Computed values

HSE06 gives an Au atom occupying an In lattice site (Au(In)) in thortveitite-type indium pyrosilicate (1 in 6) a cell length a of 6.748 angstrom, a b-axis length of 8.636 angstrom, a c-axis lattice parameter of 4.694 angstrom, an average distance from the dopant site to its 6 nearest neighbors of 2.243 angstrom and a lattice volume change on a per-atom basis of 0.467 %.
WC gives a (100)-oriented surface of C4TaV5 (space group C2/m, No. 12) (18.4 Å film) a work function of 4.03 eV.
HSE06 predicts that neutral antisite Ge on the Fe sublattice (Ge(Fe)) (site 2 of 2) in Fe6GeMn (space group P-6m2, No. 187) (24-atom cell) has an electronic DOS in a window of about ±0.4 eV centered on the Fermi energy of 0.327 states/eV per atom, an electron spin polarization in an energy window around EF of -36.02 %, a net magnetic moment of the simulation cell (spin only) of 60.97 μ_B and a highest spin magnetic moment among all atomic sites of 4.017 μ_B.
BEEF-vdW gives a neutral Al vacancy defect (Vac(Al)) in AlAs2In3P2 (space group C2, No. 5) (32-atom cell, from the pure elements) (remark: doubtful: it includes the strain energy of another functional's geometry) a defect formation enthalpy ΔHf of 3.82 eV.
r2SCAN predicts that the (100) surface of SrAgVTe3 (space group P21/m) (7.6 Å film) has a work function of 4.73 eV.
PET-OMat-S (machine-learned potential) predicts that a Cl atom occupying a S lattice site (Cl(S)) (site 1 of 3) in NbS3Se5W3 (space group P3m1, No. 156) (1 in 9) (remark: doubtful: it includes the strain energy of another functional's geometry) has a ΔE_sub of 0.78 eV.
PET-OMat-S (machine-learned potential) gives CaCd2Cu9 (space group P4/mbm, No. 127) a mean atomic volume of 14.9 Å^3/atom.
HSE06 gives neutral antisite Se on the S sublattice (Se(S)) in SSe2TeZn4 (space group I-4, No. 82) (32-atom cell) a computed widest gap in the density of states around EF of 2.345 eV and a computed E_gap (HOMO-LUMO) of 2.345 eV.
r2SCAN predicts that a neutral C interstitial defect (C(i)) in CoGe2NiSc (space group I-4m2, No. 119) (25-atom cell) has an electronic DOS in a window of about ±0.4 eV centered on the Fermi energy of 0.408 states/eV per atom, an electron spin polarization in an energy window around EF of -6.14 %, a net magnetic moment of the simulation cell (spin only) of 7.131 μ_B and a highest spin magnetic moment among all atomic sites of 1.196 μ_B.
HSE06 predicts that a Ru atom occupying a Ga lattice site (Ru(Ga)) in GaInS3 (space group P61, No. 169) (1 in 6) (remark: doubtful) has a computed widest gap in the density of states around EF of 0.874 eV. When undoped GaInS3 (P61) is measured, the band gap is 2.73 eV (imaging spectroscopic ellipsometry).
r2SCAN+D3(BJ) predicts that MoS4Ta (space group Pc, No. 7) has an E_form of -1.17 eV/atom.
r2SCAN+D3(BJ) predicts that a (100)-oriented surface of BiO3Sc (space group Pnma, No. 62) (8.8 Å film) has a computed band gap of 2.51 eV.